DFT results

ScBa₂NbO₆ [P4/mmm] by MACE-MPA-0 (machine-learned potential) => volume 15 Å³ per atom
Pb2SnSe3 [P-3m1] by DFT-r2SCAN => volume 29 Å³ per atom
PbBrI [P3m1], +0.8% biaxial strain in the (0001) plane by rev-vdW-DF2 => volume 39 Å³ per atom
CuCr₄AlTe₈ [F4̄3m], uniaxial strain ∥ [110]: -2.4% by DFT-PBE => volume 26 Å³ per atom
Ge₃As₄ [P31c] by DFT-PBEsol => volume 24 Å³ per atom
CaGa2GeO6 [R-3], at 3 GPa by DFT-PBEsol => volume 12 Å³ per atom
HZO [P4̄m2] by DFT-PBE => volume 11 Å³ per atom
SiGe [P3m1] by AM05 => volume 21 Å³ per atom
selenium [P3₁21] by DFT (LDA) => volume 23 Å³ per atom; vs measured: volume 26.10 Å³/atom (diffraction)
MgZnO₂ [Pmn2₁] by SevenNet-l3i5 (machine-learned potential) => volume 12 Å³ per atom
AuIn₂Sb₂ [P3̄m1], at a pressure of 2 GPa by DFT-PBE (remark: doubtful: the cells may differ in a second way, such as a distortion that only some of them made, so their differences needn't come from the stated change) => volume 25 Å³ per atom
rock-salt VC [Fm-3m] by DFT-PBEsol => volume 9 Å³ per atom; vs measured: volume 9.14 Å³/atom (diffraction)
YSc₃In₃N₇ [R3m] by PET-OMAD-S (machine-learned potential) => volume 12 Å³ per atom
PbBi [C2/m] by PET-OMAD-S (machine-learned potential) (remark: doubtful: it relaxed to a cell whose proportions differ from the given one's by over 8%) => volume 33 Å³ per atom
CaHfSb₂S₂ [P4mm] by DFT-PBE => volume 24 Å³ per atom
HfTi2VO8 [P-4m2], +2.4% biaxial strain in the (001) plane by DFT-PBEsol => volume 12 Å³ per atom
Zr₄TaC₅ [I4/mmm] by SevenNet-0 (machine-learned potential) => volume 13 Å³ per atom
BaPbZrHfO₆ [Pmm2] by SevenNet-l3i5 (machine-learned potential) => volume 15 Å³ per atom
Sr₂RuO₂S₂ [I4/mmm] by DFT-PBE => volume 18 Å³ per atom
RuRhCo₂ [Cm] by DFT-PBE => volume 12 Å³ per atom
Zn₄ZrP₂As₂ [P4/mmm], (001) biaxial strain, ε = +1% by SevenNet-l3i5 (machine-learned potential) => volume 20 Å³ per atom
kappa-carbide Fe₃AlC by PET-OMat-S (machine-learned potential) => volume 10 Å³ per atom
Er₃Mn₄As₄ [Pmmm] by DFT-PBE => volume 18 Å³ per atom
HfZr₃O₈ [Pmm2] by DFT-PBE => volume 12 Å³ per atom
FeNi₂ [I4/mmm] by DFT-PBE => volume 11 Å³ per atom
cubic gallium arsenide by DFT-r2SCAN => volume 23 Å³ per atom; vs measured: volume 22.59 Å³/atom (diffraction)
Pd₃Au₅ [I4/mmm] by EAM (force field) => volume 16 Å³ per atom
Ca3Mn2O7 [Cmc21], -1.5% uniaxial strain along [001] by DFT-PBEsol => volume 11 Å³ per atom; vs measured: unstrained Ca3Mn2O7 (Cmc21): volume 11.10 Å³/atom (298 K, diffraction)
CdB₂ZrO₆ [R3̄] by MACE-MPA-0 (machine-learned potential) => volume 11 Å³ per atom
monoclinic aluminum niobate by DFT-PBE => volume 12 Å³ per atom
InGa₃Sb₄ [P4̄m2], Pmm2-type ordering by PET-OMat-S (machine-learned potential) => volume 32 Å³ per atom
CsBaI₃ [Pm3̄m] by DFT-PBE => volume 62 Å³ per atom